Within r2SCAN+D3, alpha-BeO is found to have a unit-cell edge length a of 2.681 Å and a unit-cell edge length c of 4.354 Å. In experiments on it, a = 2.698, c = 4.377 Å (alpha, 298 K). Within revPBE+D3, orthorhombic SnZrS$_3$ [Pnma, orthorhombic] is found to have a cell volume per atom of 22.3 Å³/atom. In experiments on it, the volume is 23.63 Å³/atom (295 K, diffraction). orthorhombic ScGdO$_3$ [Pnma, orthorhombic] was studied in r²SCAN, where its unit-cell edge length a equals 5.747 Å, its lattice constant b equals 7.942 Å and its unit-cell edge length c equals 5.478 Å. As measured, ScGdO3 (Pnma) has a = 5.745, b = 7.931, c = 5.481 Å (orthorhombic perovskite, Pnma setting, powder X-ray diffraction, on the paper's own axes). La3Se4 [I-43d] was studied in SCAN, where its E$_f$ equals -2.26 eV atom⁻¹. Measurements on it find a formation enthalpy of -1340 kJ/mol (298 K). Ni3S2 [R32] was studied in PBE, where its cell volume per atom equals 13.5 Å³/atom. Measurements on it find a volume of 13.50 Å³/atom (diffraction). orthorhombic Nb$_2$K$_4$S$_{11}$ [Pca2$_1$, orthorhombic] (geometry: r2SCAN-rVV10) was studied in DD-RSH-CAM with r2SCAN's spin-orbit coupling, where its calculated band gap equals 3.11 eV. monoclinic Ga$_4$BaSe$_7$ [Pc, monoclinic] was studied in PBE0, where its E$_f$ equals -1.03 eV atom⁻¹. C15 Co$_2$Hf [Fd$\bar{3}$m, cubic] was studied in LAK, where its cell volume per atom equals 14.5 Å³/atom. Experiment gives it a volume of 13.68 Å³/atom (diffraction).